{"compound": "BiAlCl6", "space_group": "P21/c", "experiment": "volume 29.79 Å³/atom (diffraction)", "method": "r2SCAN+rVV10", "volume per atom [Å^3/atom]": 28.4}